Calculated properties

## KLiMn2O4 [Cmcm]
r²SCAN+U+rVV10 results
calculated band gap Eg: 2.15 eV

## F2Hg3Se2 [I2_13]
HSE06+D3 results
calculated band gap Eg: 2.73 eV

## BrIPt [P-1]
r²SCAN+rVV10 results
calculated band gap Eg: 0.54 eV

## As3Cd4Na [R-3m]
HSE06 results
calculated band gap Eg: 0.05 eV

## Zr3N3SeCl [R-3m]
HSE06 results
calculated band gap Eg: 1.50 eV

## La3NaSe5 [P6_3/mcm]
HSE06 results
calculated band gap Eg: 1.34 eV

## Br4GeMg2Te [P3m1]
HSE06 results
calculated band gap Eg: 1.25 eV

## ordered Cd2I2.5Cl0.5 [P3m1]
r²SCAN+rVV10 results
calculated band gap Eg: 2.13 eV

## AuKTe [Cmcm]
HSEsol results
calculated band gap Eg: 2.49 eV

## gallium oxyhydroxide [Cm]
HSE06 results
calculated band gap Eg: 5.29 eV
expt.: GaO(OH) (Pnma): band gap 4.9 eV (nanostructure, UV-vis absorption)

## O4PtU [P2_1/c]
r²SCAN results
calculated band gap Eg: 0.91 eV

## rubidium hexafluorohafnate [R-3]
PBE0 results
calculated band gap Eg: 9.17 eV